At the vdW-DF-cx level, MgZn₅O₆ [C222] (biaxial ε∥ = -0.8%, (010) plane) shows a hole mass (harmonic mean over directions) of 0.571 m_e.

At the PBEsol+DMFT level, Ni₂PbGa₂ [P6₃/mmc] shows a largest lasting moment of a d shell in the paramagnet of 0.026 μB, a largest instantaneous moment of a d shell of 0.969 μB and a mass enhancement of the quasiparticles of 1.153.

At the HSE06+D3 level, C₁₀H₈N₂ [P2₁/c] (+3% [001] uniaxial strain, lateral dimensions fixed) shows a calculated smallest direct gap of 4.233 eV.

At the MACE-MPA-0 (machine-learned potential) level, Hf2Ir3Ni3 [Pmmm] shows a bulk modulus of 221 GPa.

At the MACE-MPA-0 (machine-learned potential) level, Mo₃RuCN [Imm2] ([100] axis strained uniaxially by +0.5%) shows a volume of 12.1 Å³/atom.

At the PET-OMAD-S (machine-learned potential) level, W₂Pt₂AlCu [P2₁/m] (-3% equibiaxial strain in (001), other strain components zero) shows an energy relative to the unstrained cell of 44.62 meV/atom and a mean in-plane stress, positive in tension of -18.10 GPa.

According to PBEsol+DMFT, Fe2TeSeS2 [Pm] (at 8 GPa) has a calculated band gap of 0.00 eV.

According to SevenNet-l3i5 (machine-learned potential), Ti₃MoIn₂ [Cmmm] (remark: doubtful: it relaxed to a cell whose proportions differ from the given one's by over 8%; without LO-TO splitting) has a highest zone-center phonon frequency of 234 cm-1.

At the HSE06 level, wolframite-type GaTaO4 [P2/c] (+3% biaxial strain in the (001) plane) shows a lattice constant a of 4.734 Å, a lattice constant b of 5.739 Å, a lattice constant c of 4.847 Å, a density of 7.936 g/cm³, a mean distance to the nearest neighbour of 1.932 Å and a shortest distance from Ga to its first shell of neighbours of 1.944 Å. When GaTaO4 (P2/c) is measured, a = 4.592, b = 5.569, c = 4.965 Å (powder, Rietveld refinement, on the paper's own axes).

At the r2SCAN+D3(BJ) level, C₁₄N₂H₆SeS [P1] (under an applied pressure of 3 GPa) shows a lattice constant a of 3.555 Å, a lattice constant b of 5.591 Å, a lattice constant c of 11.91 Å, a density of 2.223 g/cm³, a mean distance to the nearest neighbour of 1.251 Å and a shortest distance from Se to its first shell of neighbours of 1.858 Å.

At the PBEsol+D3 level, thiogallate-type cadmium aluminum sulfide shows a calculated smallest direct gap of 2.762 eV. As measured, it has a band gap of 4.2 eV (tetragonal, approximate).

According to PBEsol, Ag₂ZnF₄ [Aem2] has a formation energy of -1.36 eV/atom.